MnO$_4$Sr$_2$ in I4/mmm, no. 139 | r2SCAN+rVV10 | average volume per atom 12.6 Å^3/atom [observed: volume = 12.80 Å³/atom (diffraction)]
Cl$_6$HgK$_2$ in Fm$\bar{3}$m, no. 225 | DFT (PBE) | formation energy -0.99 eV/atom